Simulation summary

- cubic CoO (Fm-3m, No. 225): rVV10 computed band gap 0.00 eV
- Cd2SnO4 (Pbam): DFT-r2SCAN lattice constant b 9.940 Å [measured: a = 5.546, b = 9.888, c = 3.193 Å (diffraction, on the paper's own axes)]
- monoclinic AlCl₃ (C2/m, No. 12): DFT-PBE computed least direct gap 5.42 eV
- monoclinic Pt₃Ta (P2₁/m, No. 11): PBE+D3 lattice constant a 4.881 Å, lattice constant b 5.548 Å, lattice constant c 9.295 Å, cell angle β 100.64 degrees
- Pb4Ga4GeS12 (P-421c): DFT-HSE06 computed band gap 3.22 eV [measured: band gap 2.35 eV (optical spectrum)]
- Heusler GaHfPd₂: PBE0 lattice constant a 6.385 Å
- orthorhombic Rh₂Si (Pnma, No. 62): PBE+D3 lattice constant a 5.377 Å, lattice constant b 3.922 Å, lattice constant c 7.387 Å [measured: a = 5.41, b = 3.93, c = 7.38 Å (X-ray diffraction, on the paper's own axes)]
- scheelite-type PbWO4 (I41/a): r2SCAN0 bulk modulus 78 GPa [measured: bulk modulus 67 GPa]